rhombohedral ordered Cd$_{0.2}$Mg$_{0.8}$S$_{0.4}$Se$_{0.6}$ (R3m, #160) by MACE-MPA-0+D3(BJ) (machine-learned potential) (remark: without LO-TO splitting) -> highest optical phonon frequency at Γ 385 cm-1
monoclinic ordered Zn$_{0.5}$Hg$_{0.5}$Se$_{0.25}$S$_{0.5}$Te$_{0.25}$ (Pm, #6) by N12 -> enthalpy of formation -0.31 eV per atom
trigonal ordered Hg$_{0.25}$Mg$_{0.75}$S$_{0.5}$Te$_{0.5}$ (P3m1, #156) by hybrid DFT (HSE06) -> electron effective mass m* 0.18 m₀
Ba2AgAu4Sb3 (P-4m2) by PBEsol+D3(BJ) -> volume per atom 24.1 Å3/atom
hexagonal Cu$_{3}$Sn (P6$_{3}$/mmc, #194) by PET-OMAD-S (machine-learned potential) -> volume per atom 13.8 Å3/atom [observed: Cu3Sn (Cmcm): volume = 14.29 Å³/atom (293 K, diffraction)]
Mg2ZnCdSe4 (I-4) by SCAN+rVV10 -> volume per atom 25.6 Å3/atom
tetragonal WRuIr$_{2}$ (I-4m2, #119) by HSE12s -> DOS within ~0.2 eV of E$_{F}$ 0.506 states/eV per atom, average v$_{F}$ 5.539 10⁵ m/s
hexagonal ordered Cs$_{0.5}$Rb$_{0.5}$LaO$_{2}$ (P-6m2, #187) by DFT (PBEsol) -> total (electronic + ionic) dielectric constant 19.4